DFT results

According to SevenNet-l3i5 (machine-learned potential), a neutral vacancy on the Al sublattice (site 3 of 3) in ordered Ga0.5Al1.5O3 (No. 146) (40-atom cell, from the pure elements) has a defect formation energy of 11.41 eV.
At the SevenNet-0 (machine-learned potential) level, the (11-20) facet of 1T-NiTe2 (9.7 Å film) shows a surface energy of 0.40 J/m2.
According to HSE06@PBE, Zn5S3Se2 (Cm) has a calculated widest gap near the Fermi level of 2.586 eV and a calculated gap between filled and empty levels of 2.586 eV.
At the DFT-PBEsol level, Sb substituting for S (next to 3 Mg and 1 Zn) in Mg2CdZnS4 (Pm) (1 in 16) shows a lattice constant a of 6.981 Å, a lattice constant b of 3.992 Å, a lattice constant c of 6.997 Å, a mean distance from the doped site to its 4 nearest neighbours of 2.708 Å and a change in volume per atom of 2.409 %.
At the DFT-PBE level, a neutral Ga antisite on the In site (site 2 of 2) in InGaAlP3 (No. 156) (36-atom cell) shows a mean outward shift of the defect site's first shell of neighbours of -0.138 Å and a largest shift of a host atom of 0.165 Å.
According to DFT-PBE, Ba2HfZrO6 (No. 123) (remark: doubtful: it includes the strain energy of another functional's geometry) has an energy of formation of -3.29 eV/atom.
According to PET-OMAD-S (machine-learned potential), an isolated sheet of Bi5SbSe9 has an energy of formation of -0.35 eV/atom.
According to RPBE, the (110) facet of rutile TiO2 (No. 136) (13.1 Å film) has an ionization energy of 7.04 eV. When it is measured, the ionisation energy is 8.2 eV ((110) face).
At the DFT-PBE level, a Se-for-Te substitution (next to 2 Mo and 1 Re) in MoReS2Te2 (No. 44) (1 in 8) shows a substitution energy of -0.11 eV.
According to DFT-PBE, the (11-20) surface of AlTaCSi (R3m) (6.1 Å film) has a density of states within about 0.2 eV of the Fermi level of 0.424 states/eV per atom.
At the DFT-PBE level, RuPd2NiSi8 (No. 8) shows a density of states within about 0.4 eV of the Fermi level of 0.278 states/eV per atom.
According to DFT-PBE, VP2O7 (No. 4) has a net moment of 0.10 μB/atom.